First-principles data

formula	space group	system	functional	remark	theoretical band gap E_g [eV]	measured
CaCl2(110) slab	Fm-3m, No. 225	7.0 Å thick layer	HSEsol	-	5.5	bulk CaCl2 (Pnnm): band gap = 10.5 eV (single crystal, XPS and quantum yield)
spinel CdAl2O4	Fd-3m, No. 227	-	AM05	-	2.8	-
YScCu2	P4/mmm, No. 123	-	r²SCAN	-	0.0	-
HfSn2N4	P21/m, No. 11	-	HSE06	-	2.1	-
MoO3	Pm-3m, No. 221	-	PBEsol0	-	1.4	MoO3 (α, orthorhombic): band gap = 3.0 eV (bulk, approximate value)
SnS2(001) slab	Fd-3m, No. 227	10.4 Å thick layer	HSE06@PBE	-	1.8	bulk SnS2 (hexagonal, P-3m1): band gap = 2.22 eV (300 K)
MgZnO2	Cm, No. 8	-	HSE06@PBE	-	3.8	Mg0.5Zn0.5O (alloy): band gap = 4.5 eV (film, metastable solid solution)
Mg4Ni3(110) slab	C2/m, No. 12	11.4 Å thick layer	r2SCAN+rVV10	-	0.0	-
3R-CuInO2(10-10) slab	-	3.8 Å thick layer	PBE+U	-	0.0	-
TiO2	-	film, in (001) orientation,, ~9 Å thick, outermost O replaced by Se	GGA-PBE	-	1.7	-
WMoS4	-	sheet	HSE06	-	2.3	-
B3Sb2As	Imm2, No. 44	-	LDA	-	0.8	-
Cs2SiF6(110) slab	Fm-3m, No. 225	12.5 Å thick layer	r2SCAN+rVV10	-	7.5	-
ScAl2N3	P-3m1	(10-10) surface, 9.1 Å film	HSE06	-	2.2	-
hexagonal-diamond Ge	P63/mmc	(10-10) surface, 6.9 Å film, hydrogen-capped	GGA-PBEsol	-	0.9	-
TiGe2O6	C2, No. 5	-	HSE06	-	6.0	-
In3PAsSb	Imm2	(100) surface, 8.6 Å film	HSE06	-	1.4	-
CdSnPAs	R3m, No. 160	-	GGA-PBE	-	0.0	-
AuAg3	-	(0001) film, about 10 Å thick, with Mg for the outermost Ag	LDA	-	0.0	-
Cr2PAs(100) slab	Pmn21, No. 31	6.2 Å thick layer	GGA-PBE	doubtful	0.0	-
BaSnS2	-	film, in (010) orientation,, ~12 Å thick, outermost Ba replaced by Ca	HSE06@PBE	-	2.4	-
MgCd2SeTe2	P3m1	-	HSE06@PBE	-	1.6	-
quartz (SiO2)	P3221, No. 154	(0001) facet, 9.1 Å thick layer	GGA-PBE	-	3.8	bulk SiO2 (quartz, P3121): band gap = 9.0 eV (approximate)
ilmenite-type ZnSnO3(0001) slab	-	4.7 Å thick layer	GGA-PBEsol	-	2.5	bulk ZnSnO3 (R-3): band gap = 3.7 eV (powder, optical absorption)